formula	space group	system	experimental value	theory	remark	result
BaAuAl2Ge	I4mm	-	-	DFT (r2SCAN)	-	a 4.443 Å; lattice constant c 11.38 Å; theoretical density 6.814 g/cm³; mean nearest-neighbor separation 2.758 Å; closest atom–atom distance 2.563 Å
ilmenite-type lithium metaniobate	R$\bar{3}$	-	LiNbO3 (R3c): optical gap 3.72 eV (single crystal, undoped)	DD-r2SCANH	-	calculated maximum gap around the Fermi energy 6.512 eV; calculated energy gap between occupied and unoccupied states 6.512 eV
Ni$_{5}$Ge	Cmmm	(100)-oriented surface, film 7.1 angstroms in thickness	-	DFT (PBEsol)	-	vacuum work function 4.98 eV
K2SrZn2Se3S	Cm	-	-	DFT (r2SCAN)	-	electron effective mass m* 0.28 m_e
Pb$_{4}$Se$_{3}$Te	Imm2	(100)-oriented surface, film 12.4 angstroms in thickness	-	DFT-LDA	-	EA 4.05 eV
Ga$_{2}$BP$_{3}$	Cm	-	-	HISS	-	calculated minimum vertical band gap 2.592 eV; direction-averaged hole mass m$_{h}$ (harmonic mean) 0.263 m_e
Sc$_{2}$Sb	P4/nmm	(101)-oriented surface, film 7.3 angstroms in thickness	-	DFT (r2SCAN)	-	mean nearest-neighbor separation 2.853 Å; height difference between the highest and lowest nuclei in the film 5.636 Å; closest atom–atom distance 2.738 Å
CsNa$_{2}$F$_{3}$	Immm	(010)-oriented surface, film 11.4 angstroms in thickness	-	DFT (r2SCAN)	-	γ$_{surf}$ 0.34 J/m²
LaCu$_{2}$Zn$_{4}$	I4/mmm	$\mathrm{Y_{La}}$ defect, 1 in every 4 substituted	-	hybrid DFT (HSE06)	-	DOS within ~0.4 eV of E$_{F}$ 0.268 states/eV per atom
Ir$_{2}$Cu$_{3}$Al$_{3}$	P3m1	(11$\bar{2}$0)-oriented surface, film 10.4 angstroms in thickness	-	DFT-LDA	-	calculated E$_{gap}$ 0.00 eV
SrZn$_{3}$Ga$_{9}$	P$\bar{1}$	neutral $\mathrm{H_{i}}$ defect, relative to the pure elements, supercell of 26 atoms	-	DFT (PBEsol)	-	defect formation energy 0.27 eV
AgGa$_{2}$AsSe$_{2}$	I$\bar{4}$m2	(100)-oriented surface, film 8.0 angstroms in thickness	-	DFT (PBEsol)	-	vacuum work function 4.59 eV
Ca$_{2}$CoCuN$_{2}$	Pmmm	neutral $\mathrm{V_{Co}}$ defect, 24-atom simulation cell	-	r2SCAN+rVV10	-	net spin magnetisation per cell 3 μ_B; maximum local spin moment 2.122 μ_B
Sr$_{2}$Ag	I4/mcm	(101)-oriented surface, film 7.9 angstroms in thickness	-	DFT (r2SCAN)	-	DOS within ~0.2 eV of E$_{F}$ 0.716 states/eV per atom
LuScNiGa	I4/mmm	-	-	BEEF-vdW	doubtful: it includes the strain energy of another functional's geometry	formation energy from the elements -0.52 eV/atom
TiNi$_{5}$	-	(010) slab, thickness ≈ 10 Å, Au substituted for the outermost Ni	-	optB86b-vdW	-	calculated E$_{gap}$ 0.00 eV
Ru$_{2}$PtNiAl$_{4}$	P4mm	(110)-oriented surface, film 6.4 angstroms in thickness	-	MACE-MPA-0 (machine-learned potential)	-	γ$_{surf}$ 1.76 J/m²
Co$_{7}$Cu	Imm2	(100)-oriented surface, film 6.1 angstroms in thickness	-	DFT-LDA	-	vacuum work function 4.32 eV
YRhPtSi$_{2}$	I$\bar{4}$m2	-	-	DFT (PBEsol)	-	DOS within ~0.4 eV of E$_{F}$ 0.499 states/eV per atom
Ba2BiNbO6	I4/m	neutral Nb vacancy, 40-atom cell	Ba2BiNbO6 (double perovskite, R-3): band gap 2.8 eV (film, 300 K, UV-vis-NIR absorption)	TM	-	calculated maximum gap around the Fermi energy 0.811 eV
Hg2ZnSTe2	Cm	neutral Hg-on-Te antisite (site 3 of 4), 36-atom cell, from the pure elements	-	DFT-LDA	doubtful: it includes the strain energy of another functional's geometry	defect formation energy 1.34 eV
Ca$_{2}$AlGeAs	P2$_{1}$/m	(010)-oriented surface, film 8.5 angstroms in thickness	-	HSEsol	-	ionization energy 3.84 eV
ZrAg2	I4/mmm	(100) surface, 3.5 Å film	-	DFT-LDA	-	DOS within ~0.2 eV of E$_{F}$ 0.722 states/eV per atom
Hf2ZrRhAu2Al3	Amm2	(010) surface, 5.8 Å film	-	hybrid DFT (HSE06)	-	vacuum work function 3.50 eV